SrScAlTeSe3 (Aem2)
functional: r2SCAN+D3(BJ)-ATM+SOC
remark: doubtful: it includes the strain energy of another functional's geometry
heat of formation: -1.58 eV/atom

SrCa2TeO6 (R-3)
functional: optPBE-vdW
bulk modulus B_0: 99 GPa

corundum-type In2S3, -0.5% isotropic strain within the (10-10) plane
functional: r2SCAN+D4
atomic volume: 22.0 A^3/atom
measured: unstrained In2S3 (R-3c): volume = 21.83 Å³/atom (diffraction)

Mo3Al (Cmcm)
functional: r2SCAN meta-GGA
electronic DOS in a window of about ±0.2 eV centered on the Fermi energy: 0.864 states/eV per atom